Computed values

orthorhombic CrTaO₄ (Pmn2₁)
functional: PET-OMat-S (machine-learned potential)
G_Hill: 62.25 GPa
Hill-averaged Young's modulus: 152.7 GPa
observed: CrTaO4 (alloy, P42/mnm): shear modulus = 107 GPa, Young's modulus = 268 GPa

tetragonal In₂GaP₃ (I4̄m2), on the lattice of In2GaAs3
functional: MACE-MPA-0 (machine-learned potential)
G_Hill: 28.34 GPa
Hill-averaged Young's modulus: 68.73 GPa
C11: 80.71 GPa
C12: 11.26 GPa
C13: 26.61 GPa
C33: 68.59 GPa

cubic BaTiO3 (Pm-3m), at 4 GPa, started as Pm-3m
functional: SevenNet-0 (machine-learned potential)
G_Hill: 104.3 GPa
Hill-averaged Young's modulus: 261.5 GPa
C11: 303.6 GPa
C12: 113.4 GPa
C44: 110.9 GPa
observed: BaTiO3 (cubic, Pm-3m) at ambient pressure: Young's modulus = 120 GPa (ceramic, above Tc), C11 = 214 GPa, C12 = 140 GPa, C44 = 108 GPa (single crystal, paraelectric phase); BaTiO3 (tetragonal, P4mm) at ambient pressure: shear modulus = 67 GPa (polycrystal, 293 K)

α-AlF3 (R-3c)
functional: PBE
G_Hill: 56.64 GPa
Hill-averaged Young's modulus: 110.9 GPa
C11: 102.4 GPa
C12: -40.65 GPa
C13: 21.77 GPa

monoclinic Al₈C₃Si₃ (Cm)
functional: MACE-MPA-0 (machine-learned potential)
G_Hill: 27.77 GPa
Hill-averaged Young's modulus: 76.31 GPa

In4O4TeSe (Cmmm)
functional: SevenNet-l3i5 (machine-learned potential)
G_Hill: 13.53 GPa
Hill-averaged Young's modulus: 38.29 GPa
Poisson's ratio (Hill): 0.415
polycrystalline P-wave velocity: 3.579 km s⁻¹
shear sound speed (polycrystalline): 1.365 km s⁻¹
Debye temperature (elastic): 180.4 K

tetragonal MnFe₂Ni (P4mm)
functional: MEAM (force field)
G_Hill: 51.91 GPa
Hill-averaged Young's modulus: 141.0 GPa
C11: 267.9 GPa
C12: 87.61 GPa
C13: 140.5 GPa
C33: 213.2 GPa

trigonal Pb₃ZrTi₂O₉ (P3̄m1)
functional: SevenNet-l3i5 (machine-learned potential)
G_Hill: 68.78 GPa
Hill-averaged Young's modulus: 171.2 GPa
C11: 220.2 GPa
C12: 73.14 GPa
C13: 60.59 GPa
C33: 182.6 GPa

HfTaNb2N4 (Pmm2)
functional: PET-OMat-S (machine-learned potential)
G_Hill: 161.4 GPa
Hill-averaged Young's modulus: 413.5 GPa
Poisson's ratio (Hill): 0.281
polycrystalline P-wave velocity: 6.848 km s⁻¹
shear sound speed (polycrystalline): 3.779 km s⁻¹
Debye temperature (elastic): 563.0 K

orthorhombic Ag₃CuAu₂Sn₂ (Amm2)
functional: PET-OMat-S (machine-learned potential)
G_Hill: 11.31 GPa
Hill-averaged Young's modulus: 32.47 GPa
Poisson's ratio (Hill): 0.435
polycrystalline P-wave velocity: 2.951 km s⁻¹
shear sound speed (polycrystalline): 1.001 km s⁻¹
Debye temperature (elastic): 127.7 K

In2AlSb2As (P3m1)
functional: PET-OMat-S (machine-learned potential)
G_Hill: 21.73 GPa
Hill-averaged Young's modulus: 55.97 GPa
C11: 76.75 GPa
C12: 31.13 GPa
C13: 23.42 GPa
C33: 86.56 GPa

trigonal AlB₂P₂As (P3m1)
functional: PBE
G_Hill: 85.35 GPa
Hill-averaged Young's modulus: 204.0 GPa
C11: 226.0 GPa
C12: 44.85 GPa
C13: 45.12 GPa

monoclinic CdMgSSe (Cm)
functional: PET-OMat-S (machine-learned potential)
G_Hill: 16.60 GPa
Hill-averaged Young's modulus: 44.76 GPa
Poisson's ratio (Hill): 0.348
polycrystalline P-wave velocity: 4.278 km s⁻¹
shear sound speed (polycrystalline): 2.067 km s⁻¹
Debye temperature (elastic): 232.1 K

In4PAs3 (I-42m)
functional: GFN1-xTB (tight binding)
G_Hill: 16.24 GPa
Hill-averaged Young's modulus: 44.41 GPa
highest zone-center phonon frequency of the computed cell: 335.1 1/cm
configurational energy (P4̄m2 ordering taken as zero): -3.719 meV atom⁻¹
Poisson's ratio (Hill): 0.367
Vickers hardness predicted by an empirical model: 2.453 GPa

trigonal GaAlP₂ (P3m1), on the lattice of GaAlAs2
functional: MACE-MPA-0+D3(BJ) (machine-learned potential)
G_Hill: 42.64 GPa
Hill-averaged Young's modulus: 102.5 GPa
C11: 116.0 GPa
C12: 32.03 GPa
C13: 21.08 GPa
C33: 136.2 GPa

hexagonal SrMg₄Zr (P6̄m2)
functional: SevenNet-l3i5 (machine-learned potential)
G_Hill: 15.11 GPa
Hill-averaged Young's modulus: 39.74 GPa
C11: 64.30 GPa
C12: 28.88 GPa
C13: 22.22 GPa
C33: 50.67 GPa